Calculated properties

Task: estimate the GGA-PBEsol result for ordered Ge0.5Si0.5O2 (P2_1/c, #14).
Answer: a-axis lattice constant 5.119 angstrom, lattice parameter b 4.318 angstrom and c 5.118 angstrom

Task: estimate the r²SCAN result for the point defect K_Ba in cubic barium fluoride (site fraction 1/8).
Answer: a-axis lattice constant 6.188 angstrom, average of the 8 shortest interatomic distances from the doping site 2.754 angstrom and ΔV_atom/V_atom 0.033 %

Task: estimate the GGA-PBEsol result for the point defect Ta_Nb in NbSi3C4 (P3m1, #156) (site fraction 1/4).
Answer: a-axis lattice constant 3.142 angstrom, c 10.56 angstrom, average of the 4 shortest interatomic distances from the doping site 2.077 angstrom and ΔV_atom/V_atom -0.024 %

Task: estimate the GGA-PBE result for the point defect Bi_Sn in ordered Si0.5Ge0.25Sn0.25 (R3m, #160) (site fraction 1/7).
Answer: a-axis lattice constant 4.121 angstrom, c 20.44 angstrom, average of the 4 shortest interatomic distances from the doping site 2.718 angstrom and ΔV_atom/V_atom 0.952 %

Q: What does GGA-PBEsol give for YNiSi3 (Cmmm)?
A: The a-axis lattice constant is 3.893 angstrom, the lattice parameter b is 20.88 angstrom, the c is 3.919 angstrom, the theoretical density is 4.834 g/cc, the mean nearest-neighbor separation is 2.386 angstrom and the shortest interatomic distance is 2.237 angstrom.
Experimentally, it has a = 3.93, b = 21.021, c = 3.96 Å (single crystal, single-crystal X-ray diffraction, on the paper's own axes).

Q: What does GGA-PBEsol give for Mg3CdHg5Zn3S12 (P31m, #157)?
A: The a-axis lattice constant is 6.954 angstrom and the c is 13.21 angstrom.

Q: What does GGA-PBEsol give for 2H-germanium?
A: The a-axis lattice constant is 3.999 angstrom and the c is 6.593 angstrom.
Measurements on Ge (P63/mmc) find a = 3.986, c = 6.577 Å (nanostructure, synchrotron X-ray diffraction).

Task: estimate the r²SCAN result for the point defect Ca_La (next to 7 Br and 2 Cl) in LaBr2Cl (Pm, #6) (doped with 25% calcium).
Answer: a-axis lattice constant 7.850 angstrom, lattice parameter b 4.349 angstrom, c 8.146 angstrom, average of the 9 shortest interatomic distances from the doping site 3.082 angstrom and ΔV_atom/V_atom 0.554 %

Q: What does GGA-PBE give for the point defect In_Ge in phenacite-type germanium nitride (site fraction 1/12)?
A: The a-axis lattice constant is 8.235 angstrom, the c is 3.154 angstrom, the average of the 4 shortest interatomic distances from the doping site is 2.058 angstrom and the ΔV_atom/V_atom is 3.383 %.

Task: estimate the DFT-LDA result for the point defect Mn_Cr in WMo2CrN4 (P-3m1, #164) (site fraction 1/4) (remark: doubtful).
Answer: a-axis lattice constant 2.799 angstrom, c 10.95 angstrom, average of the 6 shortest interatomic distances from the doping site 2.042 angstrom and ΔV_atom/V_atom -0.133 %

Q: What does GGA-PBEsol give for ordered Ge0.75Si0.25 (P3m1, #156)?
A: The a-axis lattice constant is 3.958 angstrom and the c is 19.58 angstrom.

Task: estimate the GGA-PBE result for the point defect Hg_Au in auricupride (AuCu3) (site fraction 1/8).
Answer: a-axis lattice constant 3.795 angstrom, average of the 12 shortest interatomic distances from the doping site 2.712 angstrom and ΔV_atom/V_atom 0.846 %

Q: What does GGA-PBE give for Sn substituting for In (next to 6 Sb) in InSb (Cmcm) (1 in 12)?
A: The a-axis lattice constant is 6.153 angstrom, the lattice parameter b is 6.222 angstrom, the c is 18.42 angstrom, the average of the 6 shortest interatomic distances from the doping site is 3.143 angstrom and the ΔV_atom/V_atom is -0.338 %.

Q: What does GGA-PBEsol give for the point defect O_F (next to 1 Co) in NaCoF4 (Cmmm, #65) (doped with 12.5% oxygen)?
A: The a-axis lattice constant is 6.826 angstrom, the lattice parameter b is 7.111 angstrom, the c is 3.111 angstrom, the average distance from the dopant atom to the nearest neighboring atom is 1.607 angstrom and the ΔV_atom/V_atom is -1.346 %.

Task: estimate the GGA-PBEsol result for InAl6P5As2 (Imm2, #44).
Answer: a-axis lattice constant 3.948 angstrom, lattice parameter b 3.955 angstrom and c 39.07 angstrom

Q: What does GGA-PBEsol give for Hf2Zr3NbN6 (P2/m, #10)?
A: The a-axis lattice constant is 5.525 angstrom, the lattice parameter b is 3.190 angstrom and the c is 7.785 angstrom.